First-principles data

## monoclinic SnGe₂SSe₅ in Cm
PET-OMat-S+D3(BJ) (machine-learned potential) results
atomic volume: 23 Å³/atom

## rhombohedral Co₃Al₂ in R3̄m, [0001] axis strained uniaxially by +1.6%
r2SCAN meta-GGA results
atomic volume: 13 Å³/atom

## tetragonal PdCu₄ in P4₂/m, (001) biaxial strain, ε = +2.4%
PET-MAD-S 1.6 (machine-learned potential) results
atomic volume: 12 Å³/atom
expt.: unstrained PdCu4 (P42/m): volume 12.44 Å³/atom (diffraction)

## D019 Mn₃Ga, P = 4 GPa
DFT (PBEsol) results
remark: not the ground state
atomic volume: 11 Å³/atom

## LaIr2AsSi in I4mm
DFT (PBEsol) results
atomic volume: 18 Å³/atom

## trigonal ZrSe₂O₆ in P3̄m1, (0001) biaxial strain, ε = -3%
r2SCAN+D3(BJ) results
atomic volume: 16 Å³/atom

## tetragonal TiPt₇ in I4/mmm, (001) biaxial strain, ε = +0.5%
BEEF-vdW results
atomic volume: 16 Å³/atom

## rhombohedral In₃VO₇ in R3m, (0001) biaxial strain, ε = +1%
r2SCAN meta-GGA results
atomic volume: 15 Å³/atom

## trigonal Ru₄RhNi in P3m1, P = 2.5 GPa
PET-OMat-S (machine-learned potential) results
atomic volume: 13 Å³/atom

## tetragonal MgSc₂Ir in P4/mmm, (110) biaxial strain, ε = +1%
r2SCAN meta-GGA results
atomic volume: 21 Å³/atom

## orthorhombic MnPt₄Zn₃ in Pmmm
DFT (PBEsol) results
atomic volume: 14 Å³/atom

## Ga5PAs4 in Imm2, +3% biaxial strain in the (001) plane
r2SCAN meta-GGA results
atomic volume: 23 Å³/atom

## Cs2MgSnS4 in I-42m
r2SCAN-L results
atomic volume: 30 Å³/atom

## NaAgC2N2 in R-3m
DFT (PBEsol) results
atomic volume: 17 Å³/atom
expt.: NaAgC2N2 (C2/c): volume 17.61 Å³/atom (diffraction)

## tetragonal CoNi₂Pd in P4/mmm
DFT (PBEsol) results
atomic volume: 12 Å³/atom

## trigonal PtSeTe in P3m1
rev-vdW-DF2 results
atomic volume: 23 Å³/atom

## Pd5Au4 in C2/m
EAM (force field) results
atomic volume: 16 Å³/atom

## rhombohedral La₄RhAg₂In in R3̄m
r2SCAN meta-GGA results
atomic volume: 27 Å³/atom

## monoclinic BaV₃O₈ in C2/m
r2SCAN meta-GGA results
atomic volume: 15 Å³/atom

## Ba3NiRu2Ir3As6 in F222, -1.2% biaxial strain in the (100) plane
MACE-MPA-0 (machine-learned potential) results
atomic volume: 22 Å³/atom

## δ-Pd2Al3 in P-3m1, -2% uniaxial strain along [1-100]
r2SCAN meta-GGA results
atomic volume: 16 Å³/atom

## trigonal Fe₂Mn₃Pt in P3̄m1, (0001) biaxial strain, ε = -3.6%
DFT (PBEsol) results
atomic volume: 12 Å³/atom

## tetragonal Sr₃Ga₂O₆ in I4/mmm
TM results
atomic volume: 14 Å³/atom

## WS3 in Pm-3m, +0.5% uniaxial strain along [111]
GFN1-xTB (tight binding) results
remark: doubtful: the k-mesh, or the interpolation on it, may be too coarse
atomic volume: 25 Å³/atom